Calculated properties

We ran r2SCAN+D3(BJ) on ScBr3 (R-3) and found that its lattice constant a is 6.668 Å, its lattice constant c is 18.82 Å, its density is 3.914 g/cm³, its mean distance to the nearest neighbour is 2.646 Å and its mean distance from Br to its 2 nearest neighbours is 2.646 Å. Experiment gives it a = 6.656, c = 18.803 Å (BiI3 type) and a density of 3.914 g/cm³.
When rhombohedral silver fulminate (AgNCO) is calculated with r²SCAN (remark: doubtful: two programs disagree under PBEsol), the lattice constant a is 15.57 Å. In experiments on it, a = 15.427, c = 5.726 Å (trigonal, single crystal, X-ray diffraction).
When Sc2MnFeAu8 (I4/mmm) is calculated with r²SCAN, the lattice constant a is 4.908 Å, the lattice constant c is 17.38 Å, the density is 14.10 g/cm³ and the mean distance to the nearest neighbour is 2.808 Å.
We ran HSE06 on Ca2YAgSe4 (P2/m) and found that its lattice constant a is 7.151 Å, its lattice constant b is 4.166 Å, its lattice constant c is 7.169 Å, its density is 4.886 g/cm³, its mean distance to the nearest neighbour is 2.898 Å and its β of the conventional cell is 109.4 °.
When β-Ga2Se3 (Cc) is calculated with r²SCAN, the lattice constant a is 6.722 Å, the lattice constant b is 11.81 Å, the lattice constant c is 6.693 Å, the density is 4.964 g/cm³, the mean distance to the nearest neighbour is 2.385 Å and the β of the conventional cell is 108.6 °. When Ga2Se3 (Cc) is measured, a = 6.661, b = 11.652, c = 6.649 Å (X-ray powder diffraction, on the paper's own axes).
When ordered AlP0.75As0.25 (I-42m) (-1.2% uniaxial strain along [001]) is calculated with r²SCAN, the lattice constant a is 5.544 Å, the lattice constant c is 10.91 Å, the density is 2.731 g/cm³, the mean distance to the nearest neighbour is 2.377 Å, the shortest distance from P to its first shell of neighbours is 2.365 Å and the longest distance from P to its first shell of neighbours is 2.375 Å.
When CeCuOS (P4/nmm) is calculated with PBEsol, the lattice constant a is 3.838 Å, the lattice constant c is 8.327 Å, the density is 6.816 g/cm³ and the mean distance to the nearest neighbour is 2.338 Å. When it is measured, a = 3.923, c = 8.348 Å (diffraction).
We ran r²SCAN on L1₁-ordered PtCu (at 6 GPa) and found that its lattice constant a is 2.694 Å, its lattice constant c is 12.66 Å, its density is 16.19 g/cm³, its mean distance to the nearest neighbour is 2.622 Å, its shortest distance from Pt to its first shell of neighbours is 2.622 Å and its longest distance from Pt to its first shell of neighbours is 2.694 Å. In experiments on PtCu (L1_1 (rhombohedral, ordered), R-3m) at ambient pressure, a = 2.7, c = 12.9 Å. In experiments on PtCu (rhombohedral mineral, R-3m) at ambient pressure, the density is 15.63 g/cm³ (calculated from X-ray cell).